Calculated properties

According to PET-OMAD, Reuss's bound at 300 K (on a structure that the potential relaxed and DFT didn't), orthorhombic NiGe in No. 62 has a Reuss bulk modulus at room temperature from a machine-learning interatomic potential of 162 GPa.
According to a learned potential, Reuss's bound at 300 K, on a structure that the potential relaxed and DFT didn't, O3-LiVO₂ has a Reuss bulk modulus at room temperature from a machine-learning interatomic potential of 118.4 GPa.
At the a learned potential, Reuss's bound at 300 K, on a structure that the potential relaxed and DFT didn't level, Dy₃Hg₃Sn₂ in No. 63 shows a Reuss bulk modulus at room temperature from a machine-learning interatomic potential of 66.8 GPa.
At the a learned potential, Reuss's bound at 300 K, on a structure that the potential relaxed and DFT didn't level, Ti₆AuZn in No. 225 shows a Reuss bulk modulus at room temperature from a machine-learning interatomic potential of 119.8 GPa.
According to a learned potential, Reuss's bound at 300 K, on a structure that the potential relaxed and DFT didn't, Zr₅Sb₃P in No. 193 has a Reuss bulk modulus at room temperature from a machine-learning interatomic potential of 120.4 GPa.
At the a learned potential, Reuss's bound at 300 K, on a structure that the potential relaxed and DFT didn't level, TlMo3Te3 in P63/m shows a Reuss bulk modulus at room temperature from a machine-learning interatomic potential of 34 GPa.
At the a learned potential, Reuss's bound at 300 K, on a structure that the potential relaxed and DFT didn't level, Tm₃Ga₂Ge₃ in No. 63 shows a Reuss bulk modulus at room temperature from a machine-learning interatomic potential of 81.1 GPa.
According to a learned potential, Reuss's bound at 300 K, on a structure that the potential relaxed and DFT didn't, Zr₅Sn₃Si in No. 193 has a Reuss bulk modulus at room temperature from a machine-learning interatomic potential of 118.1 GPa.
According to a learned potential, Reuss's bound at 300 K, on a structure that the potential relaxed and DFT didn't, Hf₃W₂Ga₃H in No. 193 has a Reuss bulk modulus at room temperature from a machine-learning interatomic potential of 169.1 GPa.
At the a learned potential, Reuss's bound at 300 K, on a structure that the potential relaxed and DFT didn't level, Ca3MgSi2O8 in P21/c shows a Reuss bulk modulus at room temperature from a machine-learning interatomic potential of 100.7 GPa.
At the a learned potential, Reuss's bound at 300 K, on a structure that the potential relaxed and DFT didn't level, LaRu₂Si₂ in No. 139 shows a Reuss bulk modulus at room temperature from a machine-learning interatomic potential of 128.5 GPa.
At the a learned potential, Reuss's bound at 300 K, on a structure that the potential relaxed and DFT didn't level, BaPt₄Sb₁₂ in No. 204 shows a Reuss bulk modulus at room temperature from a machine-learning interatomic potential of 85.2 GPa.
At the a learned potential, Reuss's bound at 300 K, on a structure that the potential relaxed and DFT didn't level, Sm₃Er₃Tl₂ in No. 229 shows a Reuss bulk modulus at room temperature from a machine-learning interatomic potential of 49.1 GPa.
According to a learned potential, Reuss's bound at 300 K, on a structure that the potential relaxed and DFT didn't, K₃YB₂O₆ in No. 60 has a Reuss bulk modulus at room temperature from a machine-learning interatomic potential of 64.1 GPa.
According to a learned potential, Reuss's bound at 300 K, on a structure that the potential relaxed and DFT didn't, NiO in No. 225 has a Reuss bulk modulus at room temperature from a machine-learning interatomic potential of 206.2 GPa. As measured, it has a bulk modulus of 170.4 GPa (rhombohedrally distorted rock salt, single crystal, single-crystal x-ray diffraction under pressure).
At the a learned potential, Reuss's bound at 300 K, on a structure that the potential relaxed and DFT didn't level, Zr3Nb2Pb3As in P63/mcm shows a Reuss bulk modulus at room temperature from a machine-learning interatomic potential of 124.7 GPa.